At the LDA level, Au in Fm-3m shows an average DOS within approximately ±0.2 eV of the Fermi level of 0.281 states/eV per atom, a Fermi velocity averaged over the Fermi surface of 13.45 10⁵ m/s, a modulus of rigidity (Hill average) of 25.05 GPa, a Young's modulus E in the Hill approximation of 72.03 GPa, a C11 of 211.7 GPa and a C12 of 183.9 GPa. In the lab, it shows a shear modulus of 28 GPa (fcc, polycrystal), a Young's modulus of 79 GPa, a C11 of 192.44 GPa (single crystal, 296.5 K) and a C12 of 159 GPa (fcc).